We ran DFT-r2SCAN on SrMg₂Co₄Si₄ (I-42m) (at p = 5 GPa) and found that its density of states within about 0.4 eV of the Fermi level is 0.477 states/eV per atom.

We ran DFT-r2SCAN on MnAl₁₂ (Im-3) (+1.5% biaxial strain in (001), no Poisson relaxation) and found that its density of states within about 0.4 eV of the Fermi level is 0.283 states/eV per atom, its energy relative to the unstrained cell is 5.142 meV/atom and its mean in-plane stress, positive in tension is 3.315 GPa.

When ZrTa6C7 (C2/m) (+1% biaxial strain in the (001) plane) is calculated with SCAN, the density of states within about 0.4 eV of the Fermi level is 0.289 states/eV per atom.

We ran vdW-DF2 on HfZrTi2Nb4Ge4 (Amm2) (+2% uniaxial strain along [100], other dimensions held) and found that its density of states within about 0.4 eV of the Fermi level is 0.602 states/eV per atom.

We ran DFT (LDA) on Fe₂B (I4/mcm) (FM configuration) and found that its density of states within about 0.4 eV of the Fermi level is 1.023 states/eV per atom, its spin polarisation near the Fermi level is 7.32 % and its largest spin moment on one atom is 1.258 μB. Experiment gives Fe2B (tetragonal CuAl2-type, I4/mcm) an ordered moment of 1.9 μB (for Fe).

We ran HISS on TiMoHfO₉ (P4mm) (remark: doubtful: the cell isn't fully relaxed) and found that its density of states within about 0.4 eV of the Fermi level is 0.162 states/eV per atom, its spin polarisation near the Fermi level is -98.55 % and its largest spin moment on one atom is 1.529 μB.

We ran DFT-HSE06 on Co₂P (Fm-3m) and found that its density of states within about 0.4 eV of the Fermi level is 0.326 states/eV per atom, its shear modulus (Hill average) is 132.3 GPa, its Young's modulus (Hill average) is 338.9 GPa, its highest zone-centre vibration of the computed cell is 449.1 cm⁻¹, its Poisson's ratio (Hill average) is 0.281 and its longitudinal speed of sound in a polycrystal is 7.564 km/s.

We ran BEEF-vdW on La₂Cu₂O₅ (Pbam) ((001)-plane biaxial strain: +1.2%) and found that its density of states within about 0.4 eV of the Fermi level is 0.250 states/eV per atom.

We ran DFT-PBEsol on Rh₅Co (P4/mmm) (under uniaxial strain of -2% in the [001] direction) and found that its density of states within about 0.4 eV of the Fermi level is 1.381 states/eV per atom, its largest spin moment on one atom is 1.574 μB, its energy relative to the unstrained cell is 4.674 meV/atom and its uniaxial stress, positive in tension is -5.595 GPa.

When HfSn₂PtTe₈ (P2/m) is calculated with DFT (LDA), the density of states within about 0.4 eV of the Fermi level is 0.466 states/eV per atom.

When LiNbCoAl (P4₂/mmc) is calculated with DFT-PBEsol, the density of states within about 0.4 eV of the Fermi level is 0.551 states/eV per atom, the spin polarisation near the Fermi level is -1.09 %, the largest spin moment on one atom is 0.602 μB and the energy relative to the F-43m order is 230.9 meV/atom.

When SrCaFeGeO6 (I-4m2) is calculated with DFT-PBEsol, the density of states within about 0.4 eV of the Fermi level is 0.352 states/eV per atom and the largest spin moment on one atom is 2.774 μB.